Within PBEsol, CdMgTe2 (P3m1, trigonal) (+1.5% biaxial strain in the (0001) plane) is found to have a lattice parameter along the a axis of 4.644 Å, a lattice parameter c of 7.369 Å, a density ρ of 4.728 g cm⁻³, a mean NN distance of 2.808 Å, a shortest Mg nearest-neighbour distance of 2.802 Å and a largest Mg–ligand distance in the first coordination shell of 2.807 Å.
In8Te2Se3S3 (P3m1) was studied in PBE+D3(BJ), where its lattice parameter along the a axis equals 4.052 Å, its lattice parameter c equals 33.39 Å, its density ρ equals 5.269 g cm⁻³, its mean NN distance equals 2.664 Å, its shortest Se nearest-neighbour distance equals 2.664 Å and its largest Se–ligand distance in the first coordination shell equals 2.669 Å.
Within PBE, NiAs-type MoN (P63/mmc) is found to have a lattice parameter along the a axis of 2.858 Å, a lattice parameter c of 5.689 Å, a density ρ of 9.074 g cm⁻³ and a mean NN distance of 2.178 Å. Experimentally, MoN (phase not stated) has a density of 9180 kg/m³, or 9.18 g/cm³.
TaMoS4 (P-6m2) was studied in PBE+D3(BJ), where its lattice parameter along the a axis equals 3.227 Å, its lattice parameter c equals 12.00 Å, its density ρ equals 6.218 g cm⁻³ and its mean NN distance equals 2.433 Å.
AgIn (Pm) (+1.6% biaxial strain in the (001) plane) was studied in r2SCAN, where its lattice parameter along the a axis equals 5.561 Å, its unit-cell parameter b equals 4.771 Å, its lattice parameter c equals 8.264 Å, its density ρ equals 8.743 g cm⁻³, its mean NN distance equals 2.906 Å and its shortest In nearest-neighbour distance equals 2.883 Å.
Within PBEsol, O8Si3Sn (P2/m, monoclinic) (-1.5% uniaxial strain along [001]) is found to have a lattice parameter along the a axis of 4.342 Å, a unit-cell parameter b of 2.824 Å, a lattice parameter c of 8.643 Å, a density ρ of 5.185 g cm⁻³, a mean NN distance of 1.805 Å and a shortest Sn nearest-neighbour distance of 1.987 Å.
Within PBEsol, SnSiGe2 (P3m1) (-0.75% biaxial strain in the (0001) plane) is found to have a lattice parameter along the a axis of 4.070 Å, a lattice parameter c of 20.42 Å, a density ρ of 4.967 g cm⁻³, a mean NN distance of 2.469 Å, a shortest Sn nearest-neighbour distance of 2.562 Å and a largest Sn–ligand distance in the first coordination shell of 2.648 Å.
N5Sc4Y (R-3m, rhombohedral) (+0.8% biaxial strain in the (10-10) plane) was studied in PBEsol, where its lattice parameter along the a axis equals 3.212 Å, its lattice parameter c equals 39.69 Å, its density ρ equals 4.731 g cm⁻³, its mean NN distance equals 2.263 Å, its shortest Y nearest-neighbour distance equals 2.359 Å and its largest Y–ligand distance in the first coordination shell equals 2.366 Å.
Within PBEsol, HfO4Pb (P-4m2, tetragonal) (at 5 GPa) is found to have a lattice parameter along the a axis of 3.602 Å, a lattice parameter c of 5.361 Å, a density ρ of 10.73 g cm⁻³ and a mean NN distance of 2.080 Å.
ClGdO4W (C2/m, monoclinic) was studied in PBE+U, where its lattice parameter along the a axis equals 10.48 Å, its unit-cell parameter b equals 7.454 Å, its lattice parameter c equals 7.044 Å and its conventional unit-cell parameter β equals 107.7 degrees. Experimentally, ClGdO4W (C2/m) has a = 10.322 Å (single crystal, single-crystal X-ray diffraction, on the paper's own axes).
Within PBE, GeI6Na2Sr (P4/mmm, tetragonal) (at 1.5 GPa) is found to have a lattice parameter along the a axis of 6.021 Å, a lattice parameter c of 12.10 Å, a density ρ of 3.663 g cm⁻³, a mean NN distance of 3.132 Å and a Na-site bond length averaged over the 12 nearest neighbours of 4.288 Å.
CuO4Sn3 (R3m, rhombohedral) (at 1 GPa) was studied in rev-vdW-DF2, where its lattice parameter along the a axis equals 3.735 Å, its lattice parameter c equals 32.73 Å, its density ρ equals 6.092 g cm⁻³, its mean NN distance equals 2.125 Å and its Cu-site bond length averaged over the 4 nearest neighbours equals 2.116 Å.
Within PBEsol, MgO2Zn (P3m1, trigonal) is found to have a lattice parameter along the a axis of 3.230 Å, a lattice parameter c of 15.78 Å, a density ρ of 4.252 g cm⁻³, a mean NN distance of 1.973 Å, a shortest Zn nearest-neighbour distance of 1.972 Å and a largest Zn–ligand distance in the first coordination shell of 1.982 Å.
Within PBEsol, N2TiZr (C2/m, monoclinic) is found to have a lattice parameter along the a axis of 16.17 Å, a unit-cell parameter b of 3.111 Å, a lattice parameter c of 5.394 Å, a density ρ of 6.508 g cm⁻³, a mean NN distance of 2.166 Å and a conventional unit-cell parameter β of 109.4 degrees.
Within PBEsol, AsFe4P (P4mm, tetragonal) (-2.4% biaxial strain in the (001) plane) is found to have a lattice parameter along the a axis of 3.407 Å, a lattice parameter c of 5.807 Å, a density ρ of 8.111 g cm⁻³, a mean NN distance of 2.243 Å, a shortest Fe nearest-neighbour distance of 2.199 Å and a largest Fe–ligand distance in the first coordination shell of 2.741 Å.
Within PBE, rock-salt ScSe (Fm-3m) (+1.6% uniaxial strain along [111]) is found to have a lattice parameter along the a axis of 5.489 Å, a density ρ of 4.980 g cm⁻³, a mean NN distance of 2.744 Å, a shortest Se nearest-neighbour distance of 2.744 Å, a largest Se–ligand distance in the first coordination shell of 2.744 Å and a mean transverse strain ε_trans of -0.588 %. Experiment gives unstrained ScSe (NaCl type, Fm-3m) a = 5.398 Å (298 K).